Relaxed structures from a DFT study of interstitial Pt in Dy2O3 (Ia-3)

They can include metastable forms and reference structures, such as a clean host or a free molecule. Learned potentials proposed many of the starting structures, and made any amorphous part.

A periodic cell (Dy64O96Pt, charge +2), relaxed in r2SCAN:
161
Lattice="-10.5989 -10.5989 0 -10.5989 0 -10.5989 0 -10.5989 -10.5989" pbc="T T T"
O -15.058 -14.562 -19.951
O -12.234 -12.05 -19.923
O -17.304 -16.984 -19.737
Dy -13.657 -16.099 -18.624
Pt -13.249 -13.249 -18.547
Dy -12.842 -10.399 -18.471
Dy -16.065 -13.33 -18.32
Dy -10.559 -7.905 -18.175
O -14.395 -11.834 -17.532
O -17.27 -14.901 -17.382
O -9.194 -9.514 -17.357
O -16.931 -19.703 -17.269
O -14.878 -17.393 -17.281
O -14.265 -14.448 -17.171
O -11.441 -11.936 -17.142
O -19.686 -17.252 -16.935
O -12.038 -9.143 -16.873
Dy -13.246 -18.222 -15.9
Dy -15.898 -15.902 -15.872
Dy -18.56 -13.594 -15.891
Dy -15.916 -10.624 -15.903
Dy -7.906 -8.256 -15.888
Dy -13.102 -12.846 -15.758
Dy -10.524 -10.499 -15.798
O -17.338 -17.223 -14.871
O -14.401 -9.257 -14.905
O -14.391 -19.816 -14.844
O -12.09 -14.522 -14.842
O -9.05 -11.934 -14.797
O -11.649 -17.401 -14.543
O -16.921 -14.39 -14.537
O -14.814 -12.105 -14.55
O -9.47 -9.006 -14.462
O -11.634 -6.782 -14.498
O -14.507 -16.922 -14.422
O -9.244 -14.86 -14.41
O -19.817 -14.848 -14.393
O -6.638 -9.52 -14.388
O -11.923 -11.624 -14.328
Dy -15.876 -18.533 -13.576
Dy -10.545 -13.242 -13.55
Dy -3.002 -10.602 -13.26
Dy -12.907 -5.319 -13.262
Dy -18.195 -15.879 -13.239
Dy -12.898 -15.896 -13.235
Dy -13.591 -10.58 -13.233
Dy -8.251 -10.552 -13.207
Dy -10.622 -18.564 -12.92
Dy -5.354 -13.256 -12.945
Dy -15.887 -13.245 -12.906
Dy -10.584 -7.915 -12.866
O -11.991 -20.175 -12.073
O -9.261 -16.978 -12.107
O -14.524 -14.854 -12.1
O -17.281 -11.65 -12.102
O -6.655 -11.638 -12.085
O -11.962 -9.534 -12.109
O -11.631 -14.403 -11.97
O -20.176 -12.108 -11.958
O -9.538 -12.072 -11.958
O -14.864 -9.117 -11.997
O -4.25 -9.097 -11.953
O -6.356 -6.785 -11.973
O -9.241 -6.264 -12.04
O -11.684 -3.794 -11.945
O -12.107 -17.281 -11.652
O -6.849 -14.564 -11.698
O -14.404 -11.97 -11.656
O -3.809 -11.976 -11.653
O -17.391 -14.515 -11.645
O -9.106 -9.194 -11.605
O -12.097 -6.642 -11.59
Dy -13.396 -3.053 -10.737
Dy -7.993 -18.242 -10.607
Dy -15.89 -15.888 -10.591
Dy -10.605 -15.902 -10.6
Dy -13.241 -13.586 -10.598
Dy -18.537 -12.904 -10.605
Dy -7.964 -12.925 -10.62
Dy -15.906 -10.614 -10.602
Dy -10.596 -10.596 -10.59
Dy -5.294 -10.586 -10.59
Dy -13.252 -8.33 -10.617
Dy -2.653 -8.276 -10.596
Dy -7.945 -7.584 -10.579
Dy -10.583 -5.276 -10.592
O -9.102 -14.534 -9.557
O -12.095 -11.97 -9.556
O -17.411 -9.246 -9.561
O -6.785 -9.216 -9.554
O -14.46 -6.757 -9.622
O -3.805 -6.665 -9.553
O -9.125 -3.899 -9.512
O -6.373 -12.086 -9.257
O -9.568 -17.394 -9.226
O -14.85 -14.392 -9.228
O -16.958 -12.1 -9.225
O -11.654 -9.106 -9.226
O -1.021 -9.105 -9.214
O -9.575 -6.764 -9.217
O -11.97 -14.853 -9.109
O -9.229 -11.652 -9.109
O -14.536 -9.583 -9.114
O -3.907 -9.536 -9.057
O -6.673 -6.332 -9.093
O -9.228 -0.998 -9.113
O -12.103 -4.065 -8.963
Dy -10.598 -13.251 -8.292
Dy -15.939 -7.994 -8.32
Dy -5.299 -7.931 -8.283
Dy -10.433 -2.57 -8.175
Dy -8.297 -15.912 -7.967
Dy -7.62 -10.593 -7.97
Dy -18.201 -10.587 -7.929
Dy -12.913 -10.611 -7.949
Dy -8.279 -5.306 -7.927
Dy -2.987 -5.289 -7.948
Dy -10.601 -7.968 -7.614
Dy -5.301 -2.648 -7.604
O -14.528 -11.645 -6.787
O -9.226 -9.567 -6.803
O -11.992 -6.364 -6.84
O -1.363 -6.317 -6.782
O -6.67 -4.248 -6.787
O -9.54 -14.399 -6.671
O -11.648 -12.106 -6.669
O -6.324 -9.136 -6.68
O -4.246 -6.794 -6.67
O -9.526 -3.813 -6.639
O -6.774 -12 -6.384
O -12.094 -9.235 -6.343
O -9.114 -6.683 -6.343
O -3.804 -3.929 -6.341
O -6.797 -1.365 -6.339
Dy -10.592 -15.884 -5.294
Dy -13.257 -12.912 -5.298
Dy -15.893 -10.596 -5.296
Dy -10.608 -10.61 -5.306
Dy -7.954 -8.315 -5.318
Dy -2.647 -7.569 -5.279
Dy -10.605 -5.313 -5.307
Dy -5.303 -5.303 -5.307
Dy -7.936 -2.975 -5.276
O -9.107 -11.983 -4.251
O -6.794 -6.705 -4.291
O -1.496 -3.929 -4.241
O -6.658 -9.635 -3.857
O -9.543 -9.114 -3.924
O -6.362 -3.827 -3.938
O -4.268 -1.496 -3.927
O -11.974 -11.645 -3.797
O -3.937 -6.365 -3.788
Dy -10.612 -13.253 -2.99
Dy -5.315 -7.985 -3.03
Dy -8.303 -10.62 -2.658
Dy -7.648 -5.348 -2.689
O -3.976 -4.275 -1.568
O -6.43 -6.894 -1.435
O -9.16 -9.275 -1.026
Dy -5.375 -5.4 -0.098
Dy -10.601 -10.596 -0.025

A periodic cell (Dy64O96Pt), relaxed in r2SCAN:
161
Lattice="-10.5989 -10.5989 0 -10.5989 0 -10.5989 0 -10.5989 -10.5989" pbc="T T T"
O -12.161 -11.988 -20.169
O -14.868 -14.409 -19.827
O -17.272 -16.944 -19.696
Dy -13.599 -15.899 -18.548
Dy -12.905 -10.599 -18.548
Pt -9.686 -10.598 -18.547
Dy -15.9 -13.241 -18.208
Dy -10.663 -7.852 -18.218
O -17.263 -14.847 -17.389
O -14.54 -11.641 -17.395
O -14.844 -17.382 -17.267
O -16.886 -19.669 -17.236
O -11.705 -12.149 -17.236
O -9.355 -9.279 -17.13
O -19.688 -17.197 -16.919
O -14.404 -14.527 -16.949
O -12.163 -9.21 -16.927
Dy -13.24 -18.2 -15.898
Dy -15.888 -15.885 -15.894
Dy -18.542 -13.579 -15.902
Dy -13.27 -12.923 -15.887
Dy -10.667 -10.576 -15.812
Dy -5.257 -10.602 -15.829
Dy -7.945 -8.236 -15.828
O -12.09 -14.534 -14.85
O -14.379 -19.82 -14.834
O -17.366 -17.247 -14.829
O -9.12 -11.956 -14.846
O -14.414 -9.214 -14.844
O -11.638 -17.394 -14.529
O -16.936 -14.396 -14.531
O -14.867 -12.08 -14.527
O -11.642 -6.794 -14.519
O -14.515 -16.939 -14.403
O -19.815 -14.846 -14.396
O -9.225 -14.846 -14.409
O -11.992 -11.664 -14.363
O -6.659 -9.539 -14.38
O -9.537 -9.097 -14.448
Dy -15.879 -18.539 -13.574
Dy -10.597 -13.256 -13.583
Dy -13.594 -10.591 -13.257
Dy -18.199 -15.898 -13.249
Dy -12.898 -15.898 -13.248
Dy -8.291 -10.599 -13.23
Dy -2.995 -10.607 -13.24
Dy -12.908 -5.299 -13.248
Dy -10.597 -18.541 -12.914
Dy -15.879 -13.258 -12.923
Dy -5.313 -13.255 -12.91
Dy -10.599 -7.947 -12.887
O -11.992 -20.133 -12.133
O -9.225 -16.951 -12.088
O -14.515 -14.859 -12.095
O -17.258 -11.659 -12.118
O -6.671 -11.65 -12.092
O -11.972 -9.558 -12.093
O -9.216 -6.352 -12.1
O -11.638 -14.402 -11.968
O -20.136 -12.101 -12.049
O -9.557 -12.096 -11.967
O -14.838 -9.092 -11.981
O -4.268 -9.118 -11.97
O -6.338 -6.802 -11.966
O -11.642 -3.805 -11.978
O -17.366 -14.549 -11.668
O -14.378 -11.977 -11.663
O -3.815 -11.983 -11.652
O -12.09 -17.262 -11.647
O -6.806 -14.528 -11.645
O -9.104 -9.236 -11.615
O -12.105 -6.675 -11.645
Dy -18.544 -12.962 -10.669
Dy -15.855 -10.596 -10.669
Dy -7.966 -18.23 -10.581
Dy -10.59 -15.892 -10.602
Dy -5.317 -15.898 -10.605
Dy -13.24 -13.597 -10.599
Dy -7.953 -12.906 -10.596
Dy -10.603 -10.603 -10.595
Dy -5.298 -10.608 -10.591
Dy -13.237 -8.292 -10.601
Dy -2.671 -8.275 -10.61
Dy -7.943 -7.619 -10.595
Dy -10.596 -5.319 -10.611
Dy -5.289 -5.312 -10.602
Dy -13.267 -3.007 -10.612
O -9.104 -14.516 -9.552
O -12.1 -11.975 -9.551
O -17.282 -9.197 -9.606
O -6.796 -9.234 -9.551
O -14.4 -6.669 -9.562
O -9.089 -4 -9.578
O -3.805 -6.671 -9.548
O -9.351 -1.318 -9.365
O -16.885 -12.128 -9.262
O -1.106 -9.049 -9.261
O -9.552 -17.363 -9.218
O -14.843 -14.415 -9.23
O -6.353 -12.098 -9.225
O -11.647 -9.105 -9.225
O -9.554 -6.821 -9.231
O -11.97 -14.863 -9.103
O -9.233 -11.644 -9.101
O -14.523 -9.564 -9.105
O -3.941 -9.557 -9.102
O -6.664 -6.351 -9.107
O -11.996 -4.301 -9.13
Dy -10.601 -13.249 -8.29
Dy -5.301 -7.957 -8.289
Dy -15.853 -7.902 -8.31
Dy -10.662 -2.746 -8.279
Dy -17.761 -10.6 -7.95
Dy -8.284 -5.321 -7.957
Dy -8.284 -15.877 -7.942
Dy -12.903 -10.599 -7.949
Dy -7.615 -10.599 -7.949
Dy -3 -5.3 -7.949
Dy -10.601 -7.948 -7.608
Dy -5.254 -2.697 -7.589
O -14.523 -11.634 -6.792
O -9.234 -9.553 -6.798
O -11.97 -6.335 -6.795
O -1.398 -6.297 -6.767
O -6.673 -4.254 -6.8
O -9.554 -14.377 -6.667
O -11.647 -12.093 -6.673
O -6.353 -9.1 -6.673
O -4.269 -6.788 -6.67
O -9.552 -3.835 -6.681
O -6.796 -11.963 -6.347
O -12.1 -9.223 -6.347
O -9.104 -6.682 -6.346
O -3.801 -3.93 -6.336
O -6.684 -1.402 -6.293
Dy -10.596 -15.878 -5.287
Dy -13.237 -12.906 -5.298
Dy -10.603 -10.595 -5.303
Dy -5.298 -10.589 -5.307
Dy -7.953 -8.292 -5.301
Dy -2.669 -7.591 -5.286
Dy -10.59 -5.306 -5.297
Dy -5.317 -5.3 -5.293
Dy -7.966 -2.967 -5.317
O -9.104 -11.962 -4.283
O -6.806 -6.67 -4.253
O -1.507 -3.924 -4.253
O -9.557 -9.101 -3.932
O -6.364 -3.796 -3.934
O -4.24 -1.506 -3.918
O -11.972 -11.64 -3.804
O -6.672 -9.548 -3.807
O -3.945 -6.334 -3.794
Dy -10.599 -13.251 -3.01
Dy -5.313 -7.943 -2.988
Dy -8.291 -10.599 -2.668
Dy -7.617 -5.299 -2.65
O -3.945 -4.265 -1.506
O -6.364 -6.803 -1.365
O -9.121 -9.242 -1.052
Dy -0.067 -0.022 -0.085

A periodic cell (Dy64O96Pt, charge -2), relaxed in r2SCAN:
161
Lattice="-10.5989 -10.5989 0 -10.5989 0 -10.5989 0 -10.5989 -10.5989" pbc="T T T"
O -12.126 -11.974 -20.144
O -14.863 -14.425 -19.84
O -17.279 -16.969 -19.726
Dy -13.566 -15.901 -18.581
Dy -12.91 -10.609 -18.543
Dy -15.88 -13.27 -18.216
Dy -10.604 -7.982 -18.224
O -17.248 -14.884 -17.437
O -14.523 -11.66 -17.397
O -9.239 -9.582 -17.404
O -16.97 -19.705 -17.295
O -14.841 -17.41 -17.289
O -11.654 -12.099 -17.258
O -19.708 -17.303 -17.001
O -14.383 -14.537 -16.962
O -12.097 -9.243 -16.932
Dy -15.936 -21.18 -15.921
Dy -13.249 -18.238 -15.909
Dy -15.905 -15.913 -15.896
Dy -10.602 -15.903 -15.892
Dy -18.517 -13.649 -15.94
Dy -13.246 -12.915 -15.9
Dy -15.898 -10.623 -15.887
Dy -10.596 -10.614 -15.906
Dy -7.963 -8.286 -15.906
O -14.524 -19.754 -14.869
O -17.398 -17.273 -14.891
O -14.394 -9.236 -14.855
O -12.095 -14.525 -14.85
O -9.104 -11.983 -14.842
O -19.728 -15.026 -14.641
O -11.652 -6.821 -14.553
O -11.666 -17.405 -14.542
O -16.913 -14.397 -14.516
O -14.823 -12.093 -14.533
O -9.561 -9.129 -14.539
O -14.528 -16.924 -14.409
O -9.232 -14.862 -14.387
O -11.965 -11.647 -14.396
O -6.699 -9.551 -14.393
Dy -15.987 -18.458 -13.604
Dy -10.601 -13.256 -13.589
Dy -20.942 -13.558 -13.447
Dy -12.899 -15.903 -13.254
Dy -13.59 -10.607 -13.246
Dy -8.3 -10.606 -13.243
Dy -3.341 -10.483 -13.157
Dy -12.916 -5.314 -13.248
Dy -18.277 -15.787 -13.108
Dy -10.649 -18.593 -12.946
Dy -15.862 -13.257 -12.893
Dy -5.334 -13.259 -12.88
Dy -10.614 -7.984 -12.92
O -9.256 -16.964 -12.129
O -14.454 -14.864 -12.075
O -17.27 -11.64 -12.137
O -6.701 -11.642 -12.077
O -11.977 -9.592 -12.078
O -9.194 -6.566 -12.14
O -12.113 -20.059 -12.019
O -11.624 -14.403 -11.968
O -9.571 -12.116 -11.961
O -20.167 -11.946 -11.998
O -14.848 -9.104 -11.974
O -9.093 -3.937 -11.992
O -11.793 -3.834 -11.989
O -4.401 -8.999 -11.877
O -6.357 -6.733 -11.943
O -12.073 -6.681 -11.674
O -12.114 -17.262 -11.644
O -6.825 -14.539 -11.634
O -14.383 -11.973 -11.637
O -3.92 -11.97 -11.571
O -9.093 -9.295 -11.614
O -17.14 -14.47 -11.546
Dy -18.644 -13.028 -10.72
Dy -10.425 -5.174 -10.737
Dy -7.976 -18.23 -10.63
Dy -15.849 -15.901 -10.571
Dy -10.608 -15.922 -10.621
Dy -13.234 -13.595 -10.591
Dy -7.972 -12.919 -10.595
Dy -15.928 -10.636 -10.607
Dy -10.601 -10.607 -10.588
Dy -0.052 -10.609 -10.631
Dy -13.234 -8.282 -10.612
Dy -7.949 -7.628 -10.597
Dy -13.262 -2.986 -10.618
Dy -5.356 -10.594 -10.535
Dy -2.678 -8.259 -10.55
O -9.112 -14.546 -9.58
O -17.41 -9.239 -9.582
O -14.409 -6.68 -9.571
O -12.099 -11.973 -9.536
O -6.81 -9.229 -9.505
O -3.771 -6.655 -9.471
O -9.563 -17.415 -9.252
O -9.065 -3.893 -9.347
O -14.81 -14.385 -9.185
O -16.93 -12.097 -9.221
O -6.362 -12.12 -9.222
O -11.641 -9.098 -9.236
O -1.079 -9.102 -9.21
O -9.511 -6.759 -9.247
O -11.962 -14.872 -9.104
O -9.228 -11.659 -9.078
O -14.53 -9.562 -9.106
O -3.947 -9.559 -9.068
O -6.647 -6.351 -9.078
O -11.953 -4.237 -9.136
O -9.268 -1.037 -9.139
Dy -10.603 -13.272 -8.303
Dy -15.904 -7.962 -8.304
Dy -5.292 -7.936 -8.259
Dy -10.599 -2.658 -8.273
Dy -8.293 -15.925 -7.979
Dy -18.233 -10.635 -8.001
Dy -12.916 -10.594 -7.945
Dy -7.584 -10.613 -7.943
Dy -8.258 -5.293 -7.918
Dy -2.983 -5.273 -7.909
Dy -10.59 -7.897 -7.655
Dy -5.29 -2.623 -7.601
O -9.17 -9.481 -6.878
O -14.514 -11.626 -6.756
O -1.387 -6.392 -6.833
O -11.968 -6.337 -6.801
O -6.639 -4.24 -6.766
O -9.552 -14.426 -6.74
O -11.639 -12.108 -6.668
O -6.308 -9.12 -6.663
O -4.271 -6.766 -6.643
O -9.569 -3.791 -6.605
O -6.762 -11.99 -6.372
O -12.05 -9.223 -6.385
O -6.816 -1.369 -6.351
O -9.108 -6.656 -6.333
O -3.762 -3.882 -6.28
Dy -10.458 -10.607 -5.459
Dy -10.61 -15.923 -5.358
Dy -7.906 -8.251 -5.316
Dy -2.655 -7.621 -5.304
Dy -5.27 -5.262 -5.266
Dy -7.953 -2.988 -5.29
Dy -13.191 -12.872 -5.21
O -8.97 -12.008 -4.308
O -6.778 -6.647 -4.26
O -1.445 -3.951 -4.256
O -9.482 -9.047 -3.997
O -6.363 -3.799 -3.905
O -4.301 -1.47 -3.901
O -6.646 -9.534 -3.819
O -3.93 -6.365 -3.801
Pt -11.582 -11.179 -3.17
Dy -5.293 -7.959 -2.99
Dy -8.311 -10.595 -2.685
Dy -7.624 -5.314 -2.648
O -3.982 -4.274 -1.521
O -6.362 -6.81 -1.383
O -9.164 -9.197 -1.071
Dy -5.307 -5.315 -0.008

A periodic cell (Dy64O96Pt, charge -3, atomic moments summing to 0.7 μB), relaxed in r2SCAN with forces of up to 0.12 eV/Å left:
161
Lattice="-10.5989 -10.5989 0 -10.5989 0 -10.5989 0 -10.5989 -10.5989" pbc="T T T"
Dy -10.596 -10.597 -21.176
O -12.08 -11.96 -20.129
O -14.673 -14.364 -19.775
O -17.351 -17.092 -19.618
Dy -13.571 -15.899 -18.544
Dy -12.913 -10.599 -18.535
Dy -16.043 -13.374 -18.297
Dy -10.567 -7.905 -18.202
O -14.505 -11.631 -17.394
O -9.227 -9.555 -17.392
O -16.937 -19.728 -17.257
O -14.826 -17.433 -17.252
O -11.636 -12.102 -17.257
O -17.327 -14.925 -17.135
O -19.696 -17.27 -16.913
O -14.432 -14.557 -16.934
O -12.1 -9.238 -16.927
Dy -13.218 -18.241 -15.904
Dy -15.882 -15.942 -15.862
Dy -13.295 -12.911 -15.929
Dy -10.608 -10.589 -15.892
Dy -7.941 -8.291 -15.898
Dy -10.569 -5.441 -15.768
Dy -18.377 -13.507 -15.726
O -14.385 -19.858 -14.867
O -12.111 -14.532 -14.893
O -9.101 -11.966 -14.871
O -17.378 -17.323 -14.807
O -14.414 -9.217 -14.823
O -11.627 -17.392 -14.545
O -14.873 -12.096 -14.52
O -9.551 -9.095 -14.521
O -14.501 -17.011 -14.379
O -9.238 -14.845 -14.416
O -16.833 -14.502 -14.4
O -11.993 -11.638 -14.407
O -6.654 -9.596 -14.4
O -11.743 -6.856 -14.448
O -19.789 -14.89 -14.274
Dy -15.88 -18.591 -13.586
Dy -10.606 -13.236 -13.596
Dy -12.915 -15.907 -13.286
Dy -2.942 -10.637 -13.29
Dy -18.164 -15.936 -13.204
Dy -13.604 -10.585 -13.249
Dy -8.28 -10.633 -13.232
Dy -12.983 -5.305 -13.163
Dy -10.601 -18.577 -12.939
Dy -5.278 -13.252 -12.939
Dy -15.901 -13.245 -12.872
Dy -10.598 -7.934 -12.894
O -11.954 -20.185 -12.099
O -9.254 -16.966 -12.133
O -14.539 -14.87 -12.104
O -17.281 -11.649 -12.07
O -6.641 -11.642 -12.08
O -11.997 -9.498 -12.125
O -9.211 -6.357 -12.065
O -11.692 -14.399 -12.032
O -9.601 -12.064 -12.015
O -14.873 -9.091 -11.96
O -4.194 -9.099 -11.995
O -20.169 -12.102 -11.917
O -6.309 -6.834 -11.935
O -11.625 -3.809 -11.92
O -6.824 -14.485 -11.833
O -12.132 -17.302 -11.713
O -14.44 -11.953 -11.666
O -3.771 -11.954 -11.667
O -9.082 -9.206 -11.669
O -17.384 -14.538 -11.588
O -12.077 -6.662 -11.583
Dy -13.313 -13.603 -10.665
Dy -10.584 -10.538 -10.677
Dy -7.974 -18.196 -10.572
Dy -10.653 -15.929 -10.647
Dy -18.551 -12.91 -10.58
Dy -15.913 -10.586 -10.589
Dy -5.28 -10.56 -10.612
Dy -2.631 -8.293 -10.601
Dy -13.29 -8.24 -10.587
Dy -7.935 -7.612 -10.576
Dy -10.584 -5.294 -10.582
Dy -5.278 -5.317 -10.568
Dy -13.229 -2.973 -10.588
Dy -7.795 -12.987 -10.476
Dy -5.487 -15.711 -10.408
O -9.329 -14.46 -9.729
O -12.208 -11.859 -9.706
O -17.428 -9.263 -9.563
O -6.777 -9.18 -9.546
O -3.766 -6.663 -9.533
O -14.46 -6.635 -9.526
O -9.082 -3.926 -9.532
O -12.085 -14.873 -9.266
O -9.584 -17.329 -9.235
O -14.876 -14.397 -9.23
O -16.94 -12.094 -9.218
O -6.234 -11.879 -9.177
O -9.192 -11.525 -9.247
O -1.025 -9.084 -9.22
O -11.666 -9.047 -9.244
O -9.529 -6.798 -9.209
O -6.765 -14.432 -9.14
O -14.562 -9.524 -9.121
O -3.9 -9.523 -9.107
O -6.654 -6.333 -9.084
O -11.914 -4.269 -9.068
O -9.219 -1.049 -9.077
Dy -10.711 -13.131 -8.682
Dy -15.918 -7.946 -8.271
Dy -5.28 -7.946 -8.283
Dy -10.594 -2.648 -8.277
Dy -8.217 -15.678 -8.046
Dy -12.938 -10.537 -7.968
Dy -18.204 -10.604 -7.935
Dy -7.606 -10.626 -7.936
Dy -8.285 -5.302 -7.94
Dy -2.917 -5.272 -7.913
Dy -10.589 -7.956 -7.6
Dy -5.298 -2.656 -7.607
O -11.755 -11.973 -6.807
O -14.544 -11.644 -6.828
O -9.199 -9.515 -6.804
O -11.952 -6.353 -6.791
O -6.679 -4.258 -6.802
O -6.333 -9.093 -6.666
O -4.252 -6.79 -6.665
O -1.378 -6.413 -6.746
O -9.549 -3.804 -6.672
O -3.823 -3.934 -6.353
Pt -10.123 -13.717 -6.339
O -6.724 -11.968 -6.3
O -12.055 -9.225 -6.347
O -9.091 -6.662 -6.33
O -6.796 -1.384 -6.341
Dy -13.151 -12.982 -5.363
Dy -10.486 -10.732 -5.391
Dy -5.271 -10.594 -5.326
Dy -7.945 -8.299 -5.29
Dy -2.674 -7.62 -5.282
Dy -10.6 -5.294 -5.305
Dy -5.3 -5.301 -5.305
Dy -7.95 -2.992 -5.303
Dy -5.274 -0.038 -5.299
O -6.799 -6.672 -4.261
O -9.01 -11.948 -4.076
O -1.582 -3.976 -4.08
O -6.333 -3.793 -3.982
O -4.198 -1.531 -3.966
O -11.92 -11.67 -3.869
O -9.547 -9.123 -3.943
O -6.662 -9.539 -3.784
O -3.971 -6.338 -3.782
Dy -10.584 -13.283 -2.981
Dy -5.329 -7.92 -2.948
Dy -7.623 -5.303 -2.665
Dy -8.277 -10.561 -2.597
O -3.969 -4.223 -1.423
O -6.39 -6.762 -1.33
O -9.131 -9.21 -1.014

A periodic cell (Dy64O96Pt, charge -1, atomic moments summing to 0.9 μB), relaxed in r2SCAN with forces of up to 0.15 eV/Å left:
161
Lattice="-10.5989 -10.5989 0 -10.5989 0 -10.5989 0 -10.5989 -10.5989" pbc="T T T"
Dy -10.578 -10.608 -21.16
O -12.102 -11.965 -20.148
O -14.865 -14.414 -19.83
O -17.277 -16.957 -19.715
Dy -13.571 -15.893 -18.576
Dy -12.911 -10.612 -18.549
Dy -15.89 -13.267 -18.205
Dy -10.6 -7.971 -18.222
O -17.268 -14.869 -17.416
O -14.526 -11.655 -17.403
O -9.233 -9.575 -17.412
O -16.964 -19.707 -17.292
O -14.849 -17.399 -17.285
O -11.655 -12.1 -17.263
O -19.714 -17.293 -16.992
O -14.397 -14.534 -16.954
O -12.096 -9.24 -16.948
Dy -15.942 -21.186 -15.943
Dy -13.254 -18.22 -15.91
Dy -15.916 -15.902 -15.89
Dy -18.54 -13.631 -15.929
Dy -13.245 -12.917 -15.901
Dy -15.889 -10.616 -15.889
Dy -10.595 -10.614 -15.911
Dy -7.969 -8.283 -15.905
O -14.513 -19.774 -14.892
O -17.408 -17.27 -14.879
O -12.093 -14.529 -14.852
O -9.103 -11.984 -14.85
O -14.389 -9.231 -14.857
O -19.734 -15.016 -14.626
O -11.651 -6.798 -14.552
O -11.651 -17.402 -14.547
O -16.929 -14.385 -14.516
O -14.822 -12.091 -14.535
O -9.561 -9.126 -14.542
O -14.527 -16.93 -14.411
O -9.225 -14.862 -14.39
O -11.963 -11.647 -14.401
O -6.691 -9.564 -14.407
Dy -15.983 -18.467 -13.617
Dy -10.599 -13.256 -13.593
Dy -20.93 -13.564 -13.401
Dy -12.893 -15.908 -13.258
Dy -13.584 -10.605 -13.248
Dy -8.301 -10.609 -13.249
Dy -3.348 -10.513 -13.198
Dy -12.914 -5.309 -13.239
Dy -18.272 -15.797 -13.114
Dy -10.593 -18.548 -12.958
Dy -15.856 -13.263 -12.897
Dy -5.33 -13.272 -12.884
Dy -10.612 -7.981 -12.924
O -12.069 -20.149 -12.109
O -9.239 -16.948 -12.124
O -14.448 -14.869 -12.084
O -17.263 -11.647 -12.144
O -6.694 -11.647 -12.087
O -11.976 -9.586 -12.079
O -9.19 -6.565 -12.14
O -11.622 -14.416 -11.969
O -9.57 -12.117 -11.963
O -20.147 -11.945 -11.975
O -14.847 -9.104 -11.974
O -6.349 -6.756 -11.951
O -9.09 -3.944 -11.985
O -11.791 -3.83 -11.975
O -4.37 -9.034 -11.918
O -12.091 -17.302 -11.66
O -12.069 -6.676 -11.673
O -17.137 -14.483 -11.55
O -6.817 -14.533 -11.637
O -14.38 -11.973 -11.638
O -3.907 -11.977 -11.593
O -9.095 -9.297 -11.619
Dy -18.621 -13.044 -10.71
Dy -10.426 -5.182 -10.729
Dy -7.955 -18.218 -10.62
Dy -15.844 -15.915 -10.592
Dy -10.604 -15.919 -10.611
Dy -13.233 -13.597 -10.597
Dy -7.974 -12.919 -10.598
Dy -15.922 -10.631 -10.613
Dy -10.603 -10.606 -10.593
Dy -13.234 -8.276 -10.615
Dy -2.674 -8.282 -10.578
Dy -7.947 -7.635 -10.604
Dy -15.901 -5.31 -10.599
Dy -13.255 -2.982 -10.604
Dy -5.352 -10.608 -10.546
O -9.118 -14.538 -9.572
O -17.404 -9.235 -9.58
O -14.406 -6.674 -9.566
O -12.101 -11.976 -9.523
O -6.803 -9.236 -9.519
O -3.751 -6.691 -9.51
O -9.507 -6.762 -9.253
O -9.057 -3.898 -9.349
O -9.556 -17.412 -9.25
O -14.809 -14.409 -9.201
O -16.932 -12.104 -9.235
O -6.364 -12.117 -9.219
O -11.644 -9.097 -9.237
O -1.071 -9.092 -9.237
O -11.96 -14.869 -9.104
O -9.231 -11.657 -9.077
O -14.531 -9.558 -9.107
O -3.937 -9.566 -9.094
O -6.635 -6.357 -9.088
O -11.952 -4.24 -9.128
O -9.25 -1.048 -9.116
Dy -10.604 -13.262 -8.293
Dy -15.901 -7.954 -8.304
Dy -5.289 -7.949 -8.275
Dy -10.596 -2.671 -8.267
Dy -8.297 -15.916 -7.97
Dy -18.22 -10.629 -7.997
Dy -12.923 -10.59 -7.956
Dy -7.587 -10.613 -7.949
Dy -8.251 -5.301 -7.925
Dy -2.979 -5.3 -7.938
Dy -10.594 -7.882 -7.668
Dy -5.306 -2.641 -7.634
O -9.182 -9.483 -6.876
O -14.526 -11.65 -6.787
O -1.384 -6.382 -6.83
O -11.97 -6.334 -6.804
O -6.637 -4.248 -6.775
O -9.556 -14.416 -6.73
O -6.307 -9.12 -6.676
O -4.261 -6.778 -6.66
O -11.643 -12.092 -6.619
O -9.559 -3.795 -6.61
O -6.785 -11.976 -6.35
O -12.063 -9.214 -6.387
O -6.812 -1.376 -6.363
O -9.105 -6.66 -6.343
O -3.758 -3.903 -6.309
Dy -10.474 -10.539 -5.474
Dy -10.61 -15.911 -5.352
Dy -13.247 -12.935 -5.287
Dy -7.89 -8.245 -5.329
Dy -2.647 -7.618 -5.304
Dy -10.595 -5.299 -5.301
Dy -5.279 -5.283 -5.281
Dy -7.949 -2.991 -5.294
O -9.098 -12.007 -4.279
O -6.773 -6.649 -4.263
O -1.436 -3.891 -4.231
O -9.465 -9.035 -4.002
O -6.347 -3.8 -3.918
O -4.246 -1.494 -3.924
O -6.642 -9.534 -3.821
O -3.925 -6.354 -3.809
Pt -11.42 -10.988 -2.956
Dy -5.282 -7.955 -2.989
Dy -8.288 -10.585 -2.674
Dy -7.609 -5.304 -2.652
O -3.976 -4.273 -1.51
O -6.352 -6.802 -1.382
O -9.136 -9.193 -1.073
